First-principles data

We ran DFT (PBE) on the (010) surface plane of monoclinic SnGeSb2Te5 in Cm (slab thickness = 9.2 Å) and found that its work function φ is 4.7 eV.
When monoclinic Bi4S4Br3Cl in Pm is calculated with LAK (remark: doubtful: it includes the strain energy of another functional's geometry), the excess enthalpy over a mechanical mixture of Pnma BiSBr and Pnma BiSCl is 1.783 meV per atom.
When the (11-20) surface of IrCu in P-6m2 (6.6 Å film) is calculated with DFT (PBEsol), the surface energy per unit area is 2.5 J m⁻².
We ran HSE06@PBE on the (11-20) surface of Al2O3 in R3m (9.1 Å film) and found that its ionization potential (IP) is 8.0 eV.
We ran DFT (PBEsol) on the (010) surface of Al4AsSb3 in Cm (4.3 Å film) and found that its ionization potential (IP) is 5.3 eV.
We ran r2SCAN meta-GGA on hexagonal BaCl2 (barium chloride) in P-62m and found that its E_form is -2.9 eV atom⁻¹. In the lab, BaCl2 (Pnma) shows a formation enthalpy of -862.7 kJ/mol (298 K).
We ran DFT-LDA on the (100) surface plane of orthorhombic ZrTiSi2 in Pmn21 (slab thickness = 3.7 Å) and found that its density of states N(E) averaged over approximately E_F ± 0.2 eV is 0.770 states/eV per atom.
We ran HSE06 hybrid DFT on the (010) surface plane of monoclinic SnSiO4 in P21/c (slab thickness = 9.1 Å) and found that its CBM depth below vacuum is 5.3 eV.
When an atomically thin sheet of alpha-tin(II) selenide (N = 2 layers) is calculated with r2SCAN meta-GGA, the ionization potential (IP) is 4.5 eV. Measurements on SnSe (orthorhombic (GeS-type, Pnma)) find an ionisation energy of 4.92 eV ((100) face, XPS secondary cut-off).
When tetragonal Y2ScInN4 in I-4m2 is calculated with DFT (PBE) (remark: without LO-TO splitting), the highest optical phonon frequency at Γ is 465 cm^-1.
When Hg substituting for Al (next to 3 Al) in La2Al3In in Pmm2 (1 in 12) is calculated with DFT (PBEsol), the substitution energy is -0.2 eV.
When the (111) surface of cuprite-type Ag2O in Pn-3m (5.4 Å film) is calculated with HSE06+D3(BJ)-ATM, the calculated E_g is 1.7 eV. Experimentally, bulk Ag2O (Pn-3m) has a band gap of 1.4 eV.
When orthorhombic Ga2AlPAs2 in Imm2 is calculated with HSE06@PBE, the calculated E_g is 1.7 eV.
When Se_P (next to 3 Ag and 6 Ca) in trigonal Ca3Ag3P2Bi in P3 (1 out of 6) is calculated with RPBE (remark: doubtful: it includes the strain energy of another functional's geometry), the substitution energy is -0.1 eV.
When Bi_Sn (6-fold site) in rhombohedral Co3Sn2S2 in R-3m (1 out of 8) is calculated with RPBE+U, the net spin magnetic moment per cell is 13.01 μ_B and the max. atomic spin moment m_s is 1.406 μ_B.
When orthorhombic Hf2SnSiO8 in Immm is calculated with SCAN, the calculated E_g is 2.5 eV.
When Hf_Nb in ferroelectric LN in R3c (1 out of 8) is calculated with DFT (PBE), the calculated maximum gap around the Fermi energy is 3.442 eV and the calculated E_LUMO − E_HOMO is 0.000 eV. Measurements on undoped LiNbO3 (R3c) find an optical gap of 3.85 eV (optical absorption).
We ran MACE-MPA-0 (machine-learned potential) on the (100) surface plane of tetragonal LaSbTe in P4/nmm (slab thickness = 11.1 Å) and found that its surface energy per unit area is 0.8 J m⁻².
We ran PBE+D3(BJ) on monoclinic In5GaSe6 in Cm and found that its E_form is -0.5 eV atom⁻¹.
We ran DFT (PBEsol) on Cu_Ru in tetragonal NbRuAl2 in I-4m2 (1 out of 8) and found that its lattice constant a is 3.909 Å, its c lattice constant is 7.829 Å, its ⟨d⟩ from the doped site to its 12 NNs is 2.759 Å and its ΔV_atom/V_atom is 0.130 %.
We ran HSE06+D3(BJ) on the (110) surface plane of rock salt lithium chloride in Fm-3m (slab thickness = 7.2 Å) and found that its calculated E_g is 6.4 eV. Measurements on bulk LiCl (rock salt, Fm-3m) find a band gap of 9.4 eV (mostly low-temperature values).
When the (010) surface plane of orthorhombic CoCuSi2 in Pmc21 (slab thickness = 11.3 Å) is calculated with AM05, the density of states N(E) averaged over approximately E_F ± 0.2 eV is 0.498 states/eV per atom.
We ran PBE+D3 on S_N (next to 3 Mg and 1 Sn) in rhombohedral MgSnN2 (magnesium tin nitride) in R3m (1 out of 14) (remark: doubtful: it includes the strain energy of another functional's geometry) and found that its substitution energy is -1.0 eV.
When orthorhombic VNbO4 in Cmmm is calculated with DFT (PBE), the calculated E_g is 0.0 eV.